DFT results

Task: estimate the PBE result for LaCo2In7 [I4/mmm].
Answer: average volume per atom 23.0 Å3/atom

Task: estimate the PET-OMat-S (machine-learned potential) result for TiMoN [Cmmm].
Answer: lowest optical phonon frequency at Γ (imaginary shown as negative) -79.96 cm⁻¹

Task: estimate the PBEsol result for HfTiNb2N4 [P2/m] (+1.5% biaxial strain in the (001) plane, other dimensions held).
Answer: average nearest-neighbour interatomic distance 2.184 Å, shortest bond length from Hf to its first coordination sphere 2.200 Å and longest Hf–X distance (X = first-shell neighbor) 2.202 Å

Task: estimate the r2SCAN result for Sn3Ge4SeTe6 [Cm] (-2% biaxial strain in the (001) plane).
Answer: longest Se–X distance (X = first-shell neighbor) 3.307 Å and ε_⊥ (normal to the (001) plane) 2.116 %

Task: estimate the MACE-MPA-0 (machine-learned potential) result for VW [Cmmm].
Answer: average volume per atom 14.9 Å3/atom

Q: What does rigid-ion Morse (force field) give for BaSrO2 [R-3m] (+0.75% shear strain between [0001] and [11-20]) (remark: without LO-TO splitting)?
A: The top zone-centre optical mode is 437 cm⁻¹.

Q: What does PBEsol give for Ge2Si9C [P3m1] (+1.6% biaxial strain in the (0001) plane)?
A: The cell length a is 3.810 Å, the c is 18.57 Å, the crystallographic density D_x is 2.916 g/cm^3, the average nearest-neighbour interatomic distance is 2.270 Å, the shortest bond length from Si to its first coordination sphere is 1.922 Å and the longest Si–X distance (X = first-shell neighbor) is 2.429 Å.

Task: estimate the PET-MAD-S 1.6 (machine-learned potential) result for BaCdW2O8 [I-4].
Answer: shear modulus (VRH average) 8.64 GPa, isotropic Young's modulus in the Voigt–Reuss–Hill (VRH) scheme 25.03 GPa, elastic modulus C11 126.7 GPa, elastic modulus C12 67.79 GPa, elastic modulus C13 62.89 GPa and elastic modulus C33 102.6 GPa

Q: What does PBEsol give for Ca2FeO2Cl2 [I4/mmm]?
A: The E_f is -2.17 eV per atom.

Q: What does CHGNet 0.3.0 (machine-learned potential) give for RuFe2Ni [P4/mmm] (+1% uniaxial strain along [001])?
A: The average volume per atom is 12.2 Å3/atom.

Q: What does r2SCAN give for an isolated sheet of PbBi2Se4?
A: The electron affinity is 4.98 eV.

Q: What does SevenNet-0 (machine-learned potential) give for RuFe2Co [P4/mmm] (remark: doubtful: it relaxed to a cell whose proportions differ from the given one's by over 8%; without LO-TO splitting)?
A: The top zone-centre optical mode is 272 cm⁻¹.

Task: estimate the revPBE+D3 result for chalcopyrite CuInSe2 [I-42d].
Answer: average volume per atom 24.8 Å3/atom
In experiments on it, the volume is 24.26 Å³/atom (diffraction).

Task: estimate the PBEsol result for WRuO4 [P-421m] (+3% biaxial strain in the (001) plane).
Answer: mean in-plane stress σ_∥ (positive = tensile) 12.97 GPa

Task: estimate the rev-vdW-DF2 result for MoSn2Se6 [C2/m].
Answer: average Se-site bond length (3 nearest neighbors) 2.699 Å

Q: What does PBEsol give for Co2IrPd2Si5 [P4mm]?
A: The average volume per atom is 12.3 Å3/atom.